Benchmark for Pb6B10O21 (P-1)

Volume: calculated: r2SCAN 12.44 Å³/atom | expt.: 12.25 Å³/atom (diffraction)